Simulation summary

Ga2O3 in P6_3/mmc by PBEsol+D3 → calculated smallest direct gap 2.115 eV; vs expt.: Ga2O3 (β, C2/m): smallest direct gap 4.9 eV (ARPES)
wurtzite BP, uniaxially strained by -1.2% along [0001] by HISS → calculated smallest direct gap 3.988 eV; vs expt.: BP (F-43m): smallest direct gap 4.25 eV (film, photo- and electroreflectance)
Cs2H6Sn in Fm-3m by MGGAC → calculated smallest direct gap 3.200 eV
BMg3N3 in P4/mmm, uniaxially strained by -1.2% along [110] by M06 → calculated smallest direct gap 2.623 eV
ordered In0.25Al0.75P in Amm2 by WC → calculated smallest direct gap 1.385 eV
As4Ga6PSb in P3m1 by HISS → calculated smallest direct gap 0.746 eV
Cl3Si in R-3, under an applied pressure of 6 GPa by LAK → calculated smallest direct gap 5.762 eV
FH2K3 in Immm, under an applied pressure of 1.5 GPa by DD-PBE0 → calculated smallest direct gap 7.271 eV